GaAu6 (space group R-3)
functional: GGA-PBEsol
lattice constant a: 11.93 Å
lattice constant c: 2.882 Å
density: 17.55 g/cm³
mean distance to the nearest neighbour: 2.647 Å

NbZrSi4C6 (space group Pmm2)
functional: MACE-MPA-0 (machine-learned potential)
lowest optical phonon at the zone centre (negative if imaginary): 38.47 cm⁻¹

Ga2BN3 (space group Imm2)
functional: WC
volume: 9.4 Å³ per atom

C6H8S4 (space group P1), at 4 GPa
functional: DFT-LDA
remark: doubtful
hole mass (harmonic mean over directions): 2.239 m_e

Co5Ca (space group P6/mmm)
functional: GGA-PBEsol
formation energy: 0.12 eV per atom

Sn3Pd2Gd (space group Pbcm)
functional: PBE+U
formation energy: -0.64 eV per atom

CoRbO2 (space group P63/mmc)
functional: AM05
elastic constant C33: 258.1 GPa
elastic constant C44: 65.84 GPa
Poisson's ratio (Hill average): 0.256
longitudinal speed of sound in a polycrystal: 6.290 km/s
transverse speed of sound in a polycrystal: 3.604 km/s
elastic Debye temperature: 523.8 K

Au4Hf (space group I4/m), cell parameters taken from TiAu4
functional: HSE
theoretical band gap: 0.00 eV

WTi5C2 (space group Pm)
functional: GGA-PBEsol
volume: 13.9 Å³ per atom

hexagonal NiMnSi, at 1.5 GPa
functional: MACE-MPA-0 (machine-learned potential)
volume: 11.4 Å³ per atom

Ta8SeS3 (space group I4mm)
functional: r2SCAN+D3(BJ)
volume: 17.3 Å³ per atom

CaTa2Sb2O11 (space group Cm)
functional: SevenNet-0 (machine-learned potential)
remark: without LO-TO splitting
highest zone-center phonon: 952 cm⁻¹

C6Cl2Sb2S4 (space group P21/c)
functional: rVV10
formation energy: 0.08 eV per atom

CsIrF6 (space group R-3m)
functional: PBEsol+SOC
largest spin moment on one atom: 0.689 μB
largest orbital moment on one atom, in size: 0.266 μB

Mn2Mg2S3Se (space group Cm)
functional: GGA-PBEsol
electron effective mass: 1.33 electron masses

FeB-type MnB (space group Pnma), +1.5% biaxial strain in the (010) plane, other dimensions held
functional: DFT-LDA
magnetic moment: 0.89 μB per atom
lab value: unstrained MnB (Pnma): saturation moment per atom = 0.93 μB (VSM)

Mo3Ti2Ta (space group I4/mmm)
functional: r2SCAN+SOC
density of states within about 0.4 eV of the Fermi level: 1.305 states/eV per atom

Ni15Fe4Mn (space group P4/mmm)
functional: MEAM (force field)
lowest optical phonon at the zone centre (negative if imaginary): 64.63 cm⁻¹

SnAg3NaTe4 (space group P-43m)
functional: GGA-PBEsol
volume: 32.8 Å³ per atom

SnPbS2 (space group P4/mmm)
functional: r²SCAN
volume: 25.7 Å³ per atom

Ba2GaTe4 (space group P21/m)
functional: PET-OMAD-S (machine-learned potential)
formation energy: -1.12 eV per atom

Bi2Ti6P (space group P-62m)
functional: PBEsol+DMFT
largest lasting moment of a d shell in the paramagnet: 0.235 μB
largest instantaneous moment of a d shell: 1.687 μB
mass enhancement of the quasiparticles: 1.252

MnFe3Al4 (space group P4/mmm)
functional: HSE
remark: doubtful: it relaxed to a cell whose proportions differ from the given one's by over 8%
magnetic moment: 1.45 μB per atom

NbAl2Hf2N5 (space group R-3m)
functional: HSE
formation energy: -1.34 eV per atom